Simulation summary

According to r2SCAN meta-GGA, AgBa2Zn (Amm2, #38) has a product of resistivity and electron mean free path along the least favourable axis of 32.9 ×10⁻¹⁶ Ω m². At the r2SCAN meta-GGA level, Ba2O6RhTe (R-3m, #166) shows a distance between the nearest tellurium and oxygen atoms of 1.95 Å, a distance between the nearest rhodium and oxygen atoms of 2.04 Å and a distance between the nearest barium and oxygen atoms of 2.92 Å. According to r2SCAN meta-GGA, Li2PaS6Ti2 (C2/m, #12) has a mean atoms-in-molecules (AIM) charge on Li of 0.91 e, a mean atoms-in-molecules (AIM) charge on Pa of 2.25 e, a mean atoms-in-molecules (AIM) charge on Ti of 1.67 e and a mean atoms-in-molecules (AIM) charge on S of -1.23 e. At the r2SCAN meta-GGA level, CoCuPdS4 (Imma, #74) shows a ⟨V_Bader⟩(Cu) of 13.8 Å³, a ⟨V_Bader⟩(Pd) of 13.7 Å³, a ⟨V_Bader⟩(Co) of 9.1 Å³ and a ⟨V_Bader⟩(S) of 19.3 Å³. At the r2SCAN meta-GGA level, Rh2Se3 (P-31c, #163) shows a mean atoms-in-molecules (AIM) charge on Rh of 0.34 e and a mean atoms-in-molecules (AIM) charge on Se of -0.23 e. According to r²SCAN+rVV10, (BrF4)(AsF6) (P-1) has a magnitude of e²qQ/h at the Br site of 208 MHz and a frequency of the uppermost Br NQR line of 108 MHz. According to r2SCAN meta-GGA, Al12BaIr6 (R-3m, #166) has a product of resistivity and electron mean free path along the least favourable axis of 28.1 ×10⁻¹⁶ Ω m². At the r2SCAN meta-GGA level, H6O6Rb2Sn (R-3, #148) shows a ⟨V_Bader⟩(Rb) of 24.2 Å³, a ⟨V_Bader⟩(Sn) of 10.0 Å³, a ⟨V_Bader⟩(O) of 16.5 Å³ and a ⟨V_Bader⟩(H) of 2.2 Å³. At the HSE06 hybrid DFT level, ZnNiCoF6 (P-31c) shows a calculated minimum direct band gap of 4.96 eV. At the r²SCAN+U level, MoO9P3 (Cc, #9) shows an E_above_hull of 0.0 meV/atom and a density of 3.24 g/cm3. According to r²SCAN+rVV10, Bi2PrRb3S6 (C2/m, #12) has a number of electrons in occupied 3p states per S atom of 4.9 and a band center ε_3p − E_VBM of occupied S states of -1.53 eV. At the r2SCAN meta-GGA level, C2Nb3P (P6_3/mmc, #194) shows a cell volume per atom of 12.8 Å^3/atom. According to r2SCAN meta-GGA, La8Pt2Rh (C2/m, #12) has a magnetic moment of 0.10 μB/atom. According to r2SCAN meta-GGA, B4La2Rh4Ru (Fmmm, #69) has a number of electrons in occupied 4d states per Rh atom of 8.1, a DOS-weighted average of E − EF over occupied Rh 4d states of -3.44 eV, a number of electrons in occupied 2p states per B atom of 2.3 and a DOS-weighted average of E − EF over occupied B 2p states of -3.87 eV. According to r²SCAN+rVV10 shifted to the HSE06 gap, Cs3Er3S8U (R-3m, #166) (remark: 4f levels left out) has a calculated absorption edge offset above Eg of 0.01 eV, a threshold energy for direct absorption of 10 per micrometer of 4.67 eV, an α_direct at λ = 589 nm of 0.00 per μm and a η_max of an ideal 0.5 μm thick solar cell (direct transitions only) of 5.5 %. At the r²SCAN+U level, mangangordonite (MnAl2(PO4)2(OH)2·8H2O) shows a magnetization of 0.17 T. At the r2SCAN meta-GGA level, La3P5Sc (P6_3/mcm, #193) shows an EFG tensor eigenvalue Vzz for La of 5.94 ×10²¹ V/m², a lanthanum electric field gradient (EFG) asymmetry parameter of 0.78, a magnitude of e²qQ/h at the La site of 29.6 MHz, a frequency of the uppermost La NQR line of 5.92 MHz, an EFG tensor eigenvalue Vzz for Sc of -0.14 ×10²¹ V/m² and a scandium electric field gradient (EFG) asymmetry parameter of 0.00. At the r²SCAN+rVV10 level, AgBr6PbTl2 (P2_1/c, #14) shows a density of states at the Fermi level with spin-orbit coupling of 0.24 per eV per atom. According to r²SCAN+rVV10, C6H6CdCl2N4 (P21/c) has a hole effective mass at 3° from the a axis of 10 m_0 and a hole effective mass at 3 degrees from the direction perpendicular to the ab plane of 34 m_0. At the r2SCAN meta-GGA level, Ir3La (R-3m, #166) shows a mean atoms-in-molecules (AIM) charge on La of 1.57 e and a mean atoms-in-molecules (AIM) charge on Ir of -0.52 e. According to r2SCAN meta-GGA, hcp Sm (P6_3/mmc, #194) has a cell volume per atom of 34.8 Å^3/atom. Measurements on it find a volume of 33.79 Å³/atom (diffraction). At the r2SCAN meta-GGA level, Na3Pt2Sr7 (Cmmm, #65) shows a real part of the dielectric function at 633 nm of -7.7 and an imaginary part of the dielectric function at 633 nm of 5.2. At the r2SCAN meta-GGA level, CuGa2Pd9 (P4/mmm, #123) shows an Im ε_inter at ħω = 0.5 eV of 130, an Im ε_inter at ħω = 0.75 eV of 76, an Im ε_inter at ħω = 1 eV of 42, an Im ε_inter at ħω = 1.25 eV of 30, an Im ε_inter at ħω = 1.5 eV of 29 and an Im ε_inter at ħω = 2 eV of 20. According to r2SCAN meta-GGA, As4Ni4Sr3 (Immm, #71) has an absorption cross section per unit volume of a small sphere in water from 400 to 700 nm of 27 μm²/μm³ and an absorption cross section per unit volume of a small sphere in water from 700 to 1350 nm of 7.7 μm²/μm³. According to r²SCAN+rVV10, C11H9BrCl2O2 (P-1, #2) has an effective electron mass at 11° to the [1−10] direction of 3.8 m_0, an effective electron mass at 11° to the [11−1] direction of 7.7 m_0 and an effective electron mass at 8° to the [101] direction of 18 m_0. According to r2SCAN meta-GGA, C2InKO6 (R-3, #148) has an electron eff. mass (ab plane) of 0.64 m_0. According to r²SCAN+rVV10 shifted to the HSE06 gap, Cs2EuSb2Sr (P-4m2, #115) has a calculated absorption edge offset above Eg of 0.10 eV, a threshold energy for direct absorption of 10 per micrometer of 3.29 eV, an α_direct at λ = 589 nm of 3.4 per μm and a η_max of an ideal 0.5 μm thick solar cell (direct transitions only) of 21.3 %. At the HSE06 hybrid DFT level, Ga2Al4O9 (P-3c1) shows a calculated minimum direct band gap of 6.68 eV and a calculated electronic band gap Eg with SOC included of 6.63 eV. According to r2SCAN meta-GGA, OsV (Pm-3m, #221) has an optical reflectivity R at 450 nm of 54 %, an optical reflectivity R at 550 nm of 58 %, an optical reflectivity R at 633 nm of 53 % and an optical reflectivity R at 650 nm of 54 %. According to r²SCAN+rVV10 shifted to the HSE06 gap, C5H5NO4S (P212121) has an a-axis refractive index at 589 nm of 1.95, a n (E ∥ b, λ = 589 nm) of 1.60 and a refractive index nc at 589 nm of 1.82. At the r²SCAN+rVV10 level, HgNa2Se2 (I4/mmm, #139) shows a ⟨V_Bader⟩(Na) of 10.4 Å³, a ⟨V_Bader⟩(Hg) of 37.5 Å³ and a ⟨V_Bader⟩(Se) of 41.8 Å³. According to HSE06 hybrid DFT, CrGaMgO4 (P4_122, #91) has a calculated minimum direct band gap of 5.22 eV.